Calculated properties

With r2SCAN+D3(BJ), we obtain for ZrPt2S6 (C2/m) a theoretical direct band gap of 1.322 eV.
With GLLB-SC, we obtain for CuAu-ordered CuAlS2 a theoretical direct band gap of 3.471 eV. Experiment gives CuAlS2 (I-42d) a band gap of 3.49 eV (300 K, optical).